orthorhombic WVC$_{2}$ in Pmm2, orthorhombic / PW91 / density of states within about 0.2 eV of the Fermi level 0.724 states/eV per atom / mean Fermi velocity 2.963 10⁵ m/s
fcc iridium, +3% biaxial strain in (001), no Poisson relaxation / DFT-LDA / density of states within about 0.2 eV of the Fermi level 0.997 states/eV per atom / mean Fermi velocity 7.366 10⁵ m/s / Drude plasma energy (mean over directions) 10.23 eV / Drude plasma energy (in the basal plane) 10.29 eV / Drude plasma energy (along c) 10.11 eV / resistivity times mean free path, ρλ (mean over directions) 3.770 10⁻¹⁶ Ω m²; vs measured: Ir (Fm-3m): product of resistivity and mean free path = 3.8 10⁻¹⁶ Ω m² (film, 295 K, by Fuchs' model, Fuchs-Sondheimer fit of resistivity against thickness)
rock-salt hafnium nitride / LDA (VWN) / density of states within about 0.2 eV of the Fermi level 0.300 states/eV per atom / mean Fermi velocity 11.06 10⁵ m/s / Drude plasma energy (mean over directions) 9.309 eV / resistivity times mean free path, ρλ (mean over directions) 6.459 10⁻¹⁶ Ω m²; vs measured: HfN (Fm-3m): plasma energy = 8.01 eV (film, 295 K, Drude-Lorentz fit to published optical spectra)
trigonal AlIrAgCu in P3m1, trigonal, keeping the RuIrAgCu lattice / optB88-vdW / density of states within about 0.2 eV of the Fermi level 0.440 states/eV per atom / mean Fermi velocity 6.181 10⁵ m/s
low-temperature LaIr$_{2}$Si$_{2}$ / WC / density of states within about 0.2 eV of the Fermi level 0.394 states/eV per atom
NiB in Cmcm, +2% biaxial strain in the (001) plane / rev-vdW-DF2 / density of states within about 0.2 eV of the Fermi level 0.308 states/eV per atom / mean Fermi velocity 4.280 10⁵ m/s / energy relative to the unstrained cell 8.264 meV/atom / mean in-plane stress, positive in tension 8.142 GPa
tetragonal TaNbN$_{2}$ in P4/mmm, tetragonal, keeping the TaNbC$_{2}$ lattice / DFT (PBE) / density of states within about 0.2 eV of the Fermi level 0.505 states/eV per atom
tetragonal ruthenium dioxide in P4$_{2}$/mnm, tetragonal / DFT-LDA / density of states within about 0.2 eV of the Fermi level 0.566 states/eV per atom